Computed values

With rigid-ion Morse (force field), we obtain for orthorhombic BaSrSnO4 (No. 63) an average volume per atom of 15.7 Å³ per atom.
With r²SCAN, we obtain for cubic FrAsN2 (No. 227) a lowest ω_opt(Γ) (< 0 if imaginary) of -185.3 cm⁻¹.
With optPBE-vdW, we obtain for orthorhombic TaWMo2N4 (No. 38) (remark: doubtful: it includes the strain energy of another functional's geometry) a formation energy from the elements of -0.59 eV atom⁻¹.
Calculations on solid hydrogen peroxide (HO) (P41212) (at 2 GPa) with MACE-MPA-0+D3(BJ) (machine-learned potential) yield a lowest ω_opt(Γ) (< 0 if imaginary) of 73.84 cm⁻¹.
Experiment gives unstrained RbFeSe2 (C2/c) an ordered moment of 2.66 μB (powder, for Fe, neutron diffraction). Calculations on monoclinic RbFeSe2 (No. 15) (+0.8% equibiaxial strain in (010)) with GGA-PBEsol yield a highest phonon frequency at q = 0 for the cell used in the calculation of 307.9 cm⁻¹, a maximum local spin moment of 2.773 μ_B, an elastic strain energy of 0.619 meV per atom and a mean in-plane stress (negative in compression) of 0.440 GPa.
Calculations on Ga5AlP2As4 (R3) with r²SCAN yield a lowest ω_opt(Γ) (< 0 if imaginary) of 68.65 cm⁻¹.
Calculations on orthorhombic MgZn (No. 63) with MS0 yield an average volume per atom of 17.8 Å³ per atom.
Calculations on V6RhSi (Pm-3) with HSE yield a lowest ω_opt(Γ) (< 0 if imaginary) of 140.1 cm⁻¹.